Calculated properties

[HSE06+D3] C10H8N6 in P21, at 1 GPa: a-axis lattice constant = 5.427 Å, lattice constant b = 8.641 Å, length of lattice vector c = 10.03 Å, D_calc = 1.502 g/cm³, average nearest-neighbour interatomic distance = 1.161 Å, shortest H nearest-neighbour distance = 1.074 Å [lab value: C10H8N6 (P21): a = 5.541, b = 8.931, c = 10.292 Å (single crystal, 172 K, single-crystal X-ray diffraction, on the paper's own axes)]
[DFT-r2SCAN] Ta3Nb4Co6 in R-3m: a-axis lattice constant = 4.955 Å, length of lattice vector c = 25.80 Å, D_calc = 11.51 g/cm³, average nearest-neighbour interatomic distance = 2.526 Å
[DFT-r2SCAN] tetragonal Ni3RuY4 in I4/mmm, #139, -0.75% biaxial strain in the (001) plane: a-axis lattice constant = 4.735 Å, length of lattice vector c = 27.23 Å, D_calc = 6.883 g/cm³, average nearest-neighbour interatomic distance = 2.907 Å, shortest Ni nearest-neighbour distance = 2.898 Å, longest Ni bond length in the first coordination shell = 2.927 Å
[DFT-r2SCAN] Au6Sn2Bi3Sb in Amm2, -0.8% uniaxial strain along [001]: a-axis lattice constant = 5.800 Å, lattice constant b = 5.794 Å, length of lattice vector c = 17.35 Å, D_calc = 12.35 g/cm³, average nearest-neighbour interatomic distance = 2.841 Å, shortest Bi nearest-neighbour distance = 2.864 Å